Computed values

formula	space group	case	functional	result	measured
ordered In₀.₅Ga₀.₅P	P3m1	-	GFN1-xTB (tight binding)	mean atomic volume 24.1 Å3/atom	-
Cd₂Si₂P₃I₃	Cm	at a pressure of 1 GPa	LDA	density of states within about 0.2 eV of the Fermi energy 0.250 states/eV per atom	-
KNa₇Ni₂O₆	C2/m	-	PBE+U	a 10.92 Å; b-axis length 4.344 Å; unit cell dimension c 10.76 Å; lattice angle β of the conventional cell 92.20 deg	-
SrBiSe₂F	-	two-dimensional crystal	LAK	electron band mass 0.14 m_e	-
ordered GeS₀.₅Se₁.₅	P3m1	-	PBE+D3(BJ)	elastic stiffness constant C44 10.55 GPa	-
Mg₃PSb	P3m1	at a pressure of 4 GPa	PET-MAD-S 1.6+D3(BJ) (machine-learned potential)	mean atomic volume 20.7 Å3/atom	-
ordered Cd₀.₇₅Zn₀.₂₅Se	Cm	(010)-plane biaxial strain: +2%, cell clamped out of plane	GLLB-SC	electron band mass 0.10 m_e	-
NiAs-type MgTe	-	(101̄0) biaxial strain, ε = +2%	HSE06@PBE	calculated minimum direct band gap 2.724 eV	unstrained MgTe (F-43m): band gap = 3.6 eV